Calculated properties

Crystal; Symmetry; System; Theory; Remark; Volume per atom [Å3/atom]; experiment
zinc-blende BeO; -; -; MACE-MPA-0 (machine-learned potential); -; 7.0; BeO (P63mc): volume = 6.90 Å³/atom (diffraction)
AuAgCl₆; P312; -; SCAN+rVV10; -; 22.9; -
CaPdAg₄; F4̄3m; -; PBEsol; -; 18.6; -
SiSeS; P2/m; -; r2SCAN+D4; -; 20.1; -
NbTaCo; Imma; -; HSE06; -; 15.5; -
ordered RbTa₀.₅Nb₀.₅S₃; Imm2; -; optB88-vdW; doubtful: the cells may differ in a second way, such as a distortion that only some of them made, so their differences needn't come from the stated change; 27.1; -
Mg₂Rh; C2/c; -; PET-OMAD-S (machine-learned potential); -; 16.2; -
MgHf₃N₄; Pm3̄m; -; PET-OMAD-S (machine-learned potential); -; 11.1; -
CaAgZn2; R3m; -; r2SCAN+SOC; -; 21.2; -
Ba₂CuO₃; Immm; -0.5% uniaxial strain along [001]; PBEsol; -; 16.5; -
WTaNbAl₉; Fmm2; -; HSE06; -; 15.4; -
Lu₂InSn₃O₆; C2/m; -; PBEsol; -; 16.2; -
RuNO₂F₆; Cmmm; at 3 GPa; rVV10; doubtful: it relaxed to a cell whose proportions differ from the given one's by over 8%; 11.8; -
tetragonal CsO₂; I4/mmm; -; PBEsol; -; 22.2; volume = 24.55 Å³/atom (diffraction)
HfMoGe2; Imm2; -; HSE03; -; 18.1; -
Ti₂GaN; R3̄m; -; r2SCAN+D3(BJ)-ATM; -; 12.8; -
Ca₂SnSe₄; Pbam; -; SevenNet-0 (machine-learned potential); -; 27.0; -
TiFeCo₃Au; R3m; -; r2SCAN; doubtful; 12.9; -
Al3GaP2As2; Amm2; +0.8% uniaxial strain along [100]; r2SCAN-L; -; 21.6; -
CuCd₂GaSe₄; I4̄; -; r2SCAN; -; 25.1; -
Zr₄PdAg; Cmmm; -; optB88-vdW; -; 20.7; -
Sr2ZnHg3Al4; Amm2; -; HSE06; -; 23.0; -
ordered MgZn₀.₅Cd₀.₅SnO₄; Imm2; -; r2SCAN; -; 12.1; -
In₂Ga₂N₃As; Pmm2; +2.4% biaxial strain in the (010) plane; HSE03; -; 16.4; -
ordered Sn₀.₂₅Ge₀.₇₅; R3m; +1.5% biaxial strain in the (0001) plane; GFN1-xTB (tight binding); -; 26.7; -
ordered Sn₀.₂₅Si₀.₇₅; P6̄m2; -; PET-OMat-S (machine-learned potential); -; 23.9; -
Cu₂HgZrSe₂Te₂; Fmm2; -1% biaxial strain in the (100) plane; r2SCAN; -; 27.0; -
BaCaIrAgN; Imma; -; PET-OMat-S (machine-learned potential); -; 23.1; -
Pd4AuSn; C2/m; -; rev-vdW-DF2; -; 16.1; -
Cd4Zn3S6Se; R3m; +0.5% biaxial strain in the (0001) plane; SevenNet-l3i5 (machine-learned potential); -; 24.2; -
Hf₃TaCN₃; Pm3̄m; -; PET-OMAD-S (machine-learned potential); -; 11.3; -
Ag2ZnSiS4; Pmn21; -; PET-OMat-S (machine-learned potential); -; 21.3; -